Ba2Zn3Si (#8) was studied in r2SCAN, where its E_f equals -0.31 eV atom⁻¹. ScAlB3 (#63) was studied in r2SCAN, where its E_f equals -0.60 eV atom⁻¹. As measured, SnS2 (P-3m1) has a formation enthalpy of -153 kJ/mol, or -0.529 eV per atom. Within optB86b-vdW, 4H-SnS2 is found to have an E_f of -0.45 eV atom⁻¹. AgZnGaS3 (#9) was studied in r2SCAN, where its E_f equals -0.73 eV atom⁻¹. Within HSE06, PbTi(BO3)2 (#148) is found to have an E_f of -2.46 eV atom⁻¹. Li4Ca3P4 (#71) was studied in r2SCAN, where its E_f equals -1.10 eV atom⁻¹. Ba6In2O (#14) was studied in r2SCAN, where its E_f equals -0.91 eV atom⁻¹. Within r2SCAN, Dy3GaO6 (Cmc21) is found to have an E_f of -3.47 eV atom⁻¹. Within r2SCAN, Zr3InH2 (P4/mmm) is found to have an E_f of -0.40 eV atom⁻¹. Pd4Cu3 (#12) was studied in r2SCAN, where its E_f equals -0.02 eV atom⁻¹. VMn2Ge3 (Cmmm) was studied in r2SCAN, where its E_f equals -0.14 eV atom⁻¹. Experiment gives PtS2 (P-3m1) a formation enthalpy of -108.8 kJ/mol. 1T-PtS2 was studied in rev-vdW-DF2, where its E_f equals -0.41 eV atom⁻¹. Ba2LaAg5Se6 (C2/m) was studied in r2SCAN, where its E_f equals -1.22 eV atom⁻¹. Within r2SCAN+U, LaCoTeO6 (P-31c) is found to have an E_f of -2.06 eV atom⁻¹. Lu2Mo4O15 (#14) was studied in HSE06, where its E_f equals -2.42 eV atom⁻¹. Sr3CdO4 (#65) was studied in r2SCAN, where its E_f equals -2.52 eV atom⁻¹.